Calculated properties

With r²SCAN, we obtain for LaZrPd6 [P4/mmm] (+1.5% strain along the [100] axis, no transverse cell relaxation) a mean nearest-neighbour distance of 2.834 Å, a minimum first-shell coordination distance d_min of Zr of 2.802 Å and a longest Zr–neighbour distance in the first coordination sphere of 2.919 Å.
With EAM (force field), we obtain for CoPd4Ni2Au [P4mm] a lowest zone-center optical phonon frequency (negative if imaginary) of 52.27 1/cm.
Calculations on SnGe5Pb2 [Pmm2] with MS1 yield a calculated energy band gap of 0.00 eV.
Calculations on Pd4In3Sb [Cmmm] with PET-OMat-S (machine-learned potential) yield an atomic volume of 20.2 A^3/atom.
Calculations on Nb2SSeTe2 [P3m1] with BEEF-vdW yield an atomic volume of 25.3 A^3/atom.
Calculations on SrSnO3 (strontium stannate) [Imma] (biaxially strained by +2% in the (100) plane) with rigid-ion Morse (force field) yield a strain-induced change in total energy of 9.631 meV atom⁻¹ and a direction-averaged in-plane stress σip (positive for tension) of 5.577 GPa.
Calculations on Fe6Co2MnNi [P4mm] with MACE-MPA-0 (machine-learned potential) (remark: without LO-TO splitting) yield a maximum zone-center phonon frequency (no LO-TO splitting) of 250 1/cm.
Calculations on MnFe2Al3 [P4/mmm] with WC yield a DOS within ~0.2 eV of EF of 0.976 states/eV per atom, an electron spin polarization in an energy window around EF of -66.89 %, a highest spin magnetic moment among all atomic sites of 2.045 μ_B, a magnetocrystalline anisotropy energy (positive for an easy axis) of 0.068 meV atom⁻¹, a magnetocrystalline anisotropy energy density (positive for an easy axis) of 0.915 MJ/m³ and an orbital magnetic moment μL of the most magnetic species of 0.054 μ_B.
Calculations on LiLa2RuO6 [C2/m] with M06 yield a highest spin magnetic moment among all atomic sites of 2.068 μ_B. When LiLa2RuO6 (P21/c) is measured, the ordered moment is 2.2 μB (powder, for Ru, neutron diffraction).
Calculations on C26H26S2 [P-1] (at 2 GPa) with optB88-vdW yield a calculated energy band gap of 2.26 eV.
With GGA-PBEsol, we obtain for Zr3AlO [Cmcm] (biaxially strained by +1% in the (001) plane) an atomic volume of 17.0 A^3/atom.
With LDA, we obtain for CuGa2Te4 [Aem2] (remark: doubtful: it includes the strain energy of another functional's geometry) a formation energy per atom of -0.18 eV per atom.
With r²SCAN, we obtain for Ti5Se3S [Cm] an atomic volume of 17.8 A^3/atom.
With GGA-PBEsol, we obtain for Sc2TaNbO8 [P2] an E_onset (α = 10 μm⁻¹) of 4.034 eV, a reflectance R at λ = 589 nm of 18.07 %, a n(589 nm) of 2.479, an imaginary part of the refractive index at 589 nm of 0.000, a n(193 nm) of 1.936 and an imaginary part of the refractive index at 193 nm of 1.619.
With GFN1-xTB (tight binding), we obtain for Ag9Cu [P4/m] (+3% equibiaxial strain in (100), other strain components zero) a strain-induced change in total energy of 21.84 meV atom⁻¹ and a direction-averaged in-plane stress σip (positive for tension) of 5.731 GPa.
Calculations on BI3 [P63/m] (at 8 GPa) with PBEsol+D3 yield an elastic stiffness constant C33 of 78.19 GPa, an elastic stiffness constant C44 of 17.30 GPa and a Poisson's ratio νH in the Hill approximation of 0.279.
With evGW0@r²SCAN, we obtain for SOI2 [P21/m] a calculated energy band gap of 2.32 eV.
Calculations on YLuCu2In4 [Amm2] with MACE-MPA-0 (machine-learned potential) yield an atomic volume of 21.4 A^3/atom.
With HSE, we obtain for InNbP2O8 [C2/m] (at 3 GPa) a reflectance R at λ = 589 nm of 9.926 %, a n(589 nm) of 1.920, an imaginary part of the refractive index at 589 nm of 0.000, a n(193 nm) of 2.007 and an imaginary part of the refractive index at 193 nm of 1.037.
Calculations on β-cristobalite silica [I-42d] (+2.4% equibiaxial strain in (100), other strain components zero) with GGA-PBEsol yield a strain-induced change in total energy of 4.735 meV atom⁻¹ and a direction-averaged in-plane stress σip (positive for tension) of 2.318 GPa.
Calculations on Co2PdGeSi2 [P4/mmm] with r²SCAN yield a formation energy per atom of -0.11 eV per atom.
Calculations on Hf2WSi3C6 [P3m1] with PET-OMat-S (machine-learned potential) yield an elastic stiffness constant C44 of 34.34 GPa, a Poisson's ratio νH in the Hill approximation of 0.340, a polycrystalline longitudinal elastic wave velocity vl of 5.933 km s⁻¹, a transverse sound velocity vt of the polycrystalline aggregate of 2.921 km s⁻¹ and an elastic Debye temperature θD of 417.9 K.
Calculations on V2MoO8 [C2] with r²SCAN yield a theoretical density of 3.822 g cm⁻³, a mean nearest-neighbour distance of 1.716 Å, a unit cell dimension a of 7.115 Å, a b of 7.901 Å, a unit cell dimension c of 10.23 Å and a lattice angle β of the conventional cell of 100.1 deg.
Calculations on FePd2Cu [I4/mmm] (↑↑ spin arrangement) with r²SCAN yield a net spin moment of 0.97 μB/atom.
With r²SCAN-L, we obtain for MnMoP2 [P63/mmc] (remark: doubtful) an atomic volume of 13.8 A^3/atom.
Calculations on RuAgF6 [R-3] (uniaxial strain ε = +1.2% along [0001]) with HSE (remark: doubtful: the cell may not be fully relaxed) yield a strain-induced change in total energy of -0.021 meV atom⁻¹.
With GGA-PBEsol, we obtain for WCo4Al3 [I4/mmm] an atomic volume of 11.9 A^3/atom.
With r²SCAN, we obtain for LaSc3As4S4 [Pm] an atomic volume of 21.0 A^3/atom.
With GGA-PBEsol, we obtain for AlPt [P4/mmm] a lowest zone-center optical phonon frequency (negative if imaginary) of 224.1 1/cm.
Calculations on Ga3Al2P4As [R3m] (biaxially strained by +0.5% in the (0001) plane) with PET-OMat-S+D3(BJ) (machine-learned potential) yield an atomic volume of 20.9 A^3/atom.
Calculations on Sr2ZrTiO6 [P4/mmm] with TASK (remark: doubtful) yield an electron band mass of 0.77 m0.
Calculations on MgAu2Al [Fm-3m] with LDA (remark: doubtful) yield a ⟨vF⟩ of 13.42 10⁵ m/s.